Calculated properties

At the HISS level, AuPd2V (R-3m) shows an atomic volume of 15.0 Å³ per atom.

According to PET-OMAD-S (machine-learned potential), Ba4P2S (Fd-3m) has an atomic volume of 40.9 Å³ per atom.

At the PET-OMat-S+D3(BJ) (machine-learned potential) level, carbon dioxide-I (P = 6 GPa) shows an atomic volume of 11.3 Å³ per atom. Experimentally, CO2 (Pa-3) at ambient pressure has a volume of 14.82 Å³/atom (150 K, diffraction).

According to DFT-PBEsol, Ag2CdZn3Ga2S8 (P1) (at 8 GPa) has an atomic volume of 18.9 Å³ per atom.

At the r2SCAN+D3(BJ) level, POF (P2_1) (ε_[001] = +3.6%, uniaxial) shows an atomic volume of 15.8 Å³ per atom.

According to PET-OMAD-S (machine-learned potential), ZnAuY (Pnma) has an atomic volume of 19.8 Å³ per atom.

At the DFT (r2SCAN) level, PbZrO3 (R-3) (remark: doubtful: two programs disagree under PBEsol) shows an atomic volume of 17.2 Å³ per atom. As measured, PbZrO3 (Pbam) has a volume of 14.25 Å³/atom (300 K, diffraction).

At the LAK level, BaSrAgBi (F-43m) (+1% biaxial strain in the (111) plane) shows an atomic volume of 37.7 Å³ per atom.

At the DFT (r2SCAN) level, Pd3Sn (P63/mmc) shows an atomic volume of 16.1 Å³ per atom. Experimentally, Pd3Sn (Pm-3m) has a volume of 15.71 Å³/atom (diffraction).

According to MACE-MPA-0 (machine-learned potential), Co3SrB (Imma) has an atomic volume of 15.0 Å³ per atom.

At the hybrid DFT (HSE06) level, Sn2Au2Mg2Sr (R-3m) shows an atomic volume of 24.0 Å³ per atom.

At the DFT (r2SCAN) level, Tl2PtF6 (P-3m1) shows an atomic volume of 16.2 Å³ per atom.